We ran r²SCAN on LiBa2AlSi2 (Imm2) and found that its magnetic moment per atom is 0.00 Bohr magnetons per atom. When Tl2HgSnTe4 (I-42m) is calculated with GGA-PBEsol, the calculated band gap Eg is 0.00 eV. We ran r²SCAN on BiCd4O(BO3)3 (Cm) and found that its magnetic moment per atom is 0.00 Bohr magnetons per atom. When Cs2PdAs2 (Cmcm, no. 63) is calculated with r²SCAN+rVV10, the crystallographic density Dx is 5.50 g/cm³, the formation energy ΔEcp relative to the most competing phases is 223 meV atom⁻¹, the atomization energy per atom is 2.86 eV atom⁻¹ and the DOS(EF) is 0.82 per eV per atom. When Sr5CaSn3 (P3m1, no. 156) is calculated with r²SCAN, the formation enthalpy is -0.73 eV atom⁻¹. When V2O3H(OH)2 (C2/m, no. 12) is calculated with r²SCAN+rVV10, the calculated band gap Eg is 0.00 eV. When NaCrTcO4 (P1) is calculated with r²SCAN+U, the magnetic moment per atom is 0.00 Bohr magnetons per atom. When K3ZnH5 (I4/mcm, no. 140) is calculated with r²SCAN, the calculated band gap Eg is 4.17 eV. When LiBO2 (P21) is calculated with r²SCAN+rVV10, the modulus of rigidity is 38 GPa and the tensile modulus is 96 GPa. When Ta2BAs (P63/mmc) is calculated with r²SCAN+rVV10, the crystallographic density Dx is 12.73 g/cm³, the formation energy ΔEcp relative to the most competing phases is 3 meV atom⁻¹, the atomization energy per atom is 7.29 eV atom⁻¹ and the DOS(EF) is 0.20 per eV per atom. When Pb2GeSiO6 (Pmn2_1, no. 31) is calculated with r²SCAN, the cell volume per atom is 15.8 Å³ per atom. When As2Cl4 (P-1) is calculated with r²SCAN+D4, the magnetic moment per atom is 0.00 Bohr magnetons per atom. We ran r²SCAN's harmonic phonons on Na2CuP (Cmcm) and found that its band-gap ZPR (fixed lattice, r2SCAN phonons) is -50 meV and its band gap renormalization at 300 K (fixed lattice, r2SCAN phonons) is -72 meV. When Sr2FeInO5 (Ima2, no. 46) is calculated with BEEF-vdW, the formation enthalpy is -2.15 eV atom⁻¹. When TiGe2O6 (P4_2/mnm, no. 136) is calculated with r²SCAN, the calculated band gap Eg is 1.94 eV. We ran GGA-PBE on Al3CrO6 (R3, no. 146) and found that its calculated Eg (direct) is 2.54 eV. When Li2CrH7 (I4/mmm) is calculated with r²SCAN, the calculated band gap Eg is 0.75 eV. Experiment gives YTe (Fm-3m) a volume of 28.57 Å³/atom (diffraction). We ran GGA-PBE on YTe (P6_3/mmc, no. 194) and found that its cell volume per atom is 29.4 Å³ per atom. We ran GGA-PBE on KYbCl3 (Pnma) and found that its formation enthalpy is -2.20 eV atom⁻¹. Measurements on FeO (Fm-3m) find an ordered moment of 4.03 μB (for Fe, for the composition Fe₀.₉₉O, at 8 K, by neutron diffraction, on a powder). We ran r²SCAN+U on FeO (I4/mmm, no. 139) and found that its site magnetic moment (max.) is 3.37 μB, its magnetisation μ0M is 0.00 T and its energy of the lowest non-ferromagnetic order relative to the ferromagnetic state is -59 meV per magnetic atom. When Cs2CuInCl6 (R-3m) is calculated with r²SCAN+rVV10, the cell volume per atom is 26.9 Å³ per atom. When KBiTe2 (I4/mcm, no. 140) is calculated with r²SCAN+rVV10, the cell volume per atom is 36.3 Å³ per atom. When MoCl5 (monoclinic, C2/m) is measured, the density is 2.928 g/cm³. When MoCl5 (C2/m, no. 12) is calculated with GGA-PBE, the crystallographic density Dx is 2.29 g/cm³, the formation energy ΔEcp relative to the most competing phases is -13 meV atom⁻¹, the atomization energy per atom is 3.11 eV atom⁻¹ and the DOS(EF) is 0.60 per eV per atom. We ran r²SCAN+U on FeOCl2 (P1, no. 1) and found that its crystallographic density Dx is 2.65 g/cm³ and its formation energy ΔEcp relative to the most competing phases is -8 meV atom⁻¹. When CsAuOF2 (P2_1/m, no. 11) is calculated with HSE, the magnetic moment per atom is 0.00 Bohr magnetons per atom. We ran r²SCAN+rVV10 on K3SiTe3 (C2/m, no. 12) and found that its formation enthalpy is -0.97 eV atom⁻¹. We ran r²SCAN on K8Fe3S8 (C2, no. 5) and found that its site magnetic moment (max.) is 3.51 μB, its magnetisation μ0M is 0.09 T and its energy of the lowest non-ferromagnetic order relative to the ferromagnetic state is -106.5 meV per magnetic atom. When BaFeAs2 (Imm2, no. 44) is calculated with r²SCAN, the formation enthalpy is -0.76 eV atom⁻¹. We ran r²SCAN+U on MnO (P63/mmc) and found that its magnetic moment per atom is 0.00 Bohr magnetons per atom. We ran r²SCAN on KCo4O8 (R3m, no. 160) (remark: the magnetic order is undecided) and found that its magnetic moment per atom is 0.08 Bohr magnetons per atom. We ran GGA-PBE on MnCoB (Fmmm) and found that its magnetic moment per atom is 0.75 Bohr magnetons per atom. We ran r²SCAN+D3 on Sb2(NH3)NHCl12 (P1, no. 1) and found that its cell volume per atom is 22.7 Å³ per atom.